Simulation summary

rock-salt indium(II) telluride, -1% uniaxial strain along [110]; HSE03; computed band gap: 0.0 eV [measured: unstrained InTe (I4/mcm): band gap = 0.22 eV (polycrystal, optical absorption)]